[GGA-PBEsol] Cd4PbSe5 (I-4): m_e* = 2.45 mₑ
[r2SCAN0] ordered In0.75Ga0.25P (I-42m), lattice parameters set to In3GaAs4 values: calculated bandgap = 1.72 eV [experiment: In0.75Ga0.25P (P63mc): band gap 1.6 eV (nanostructure, 10 K, photoluminescence assigned to band-to-band emission)]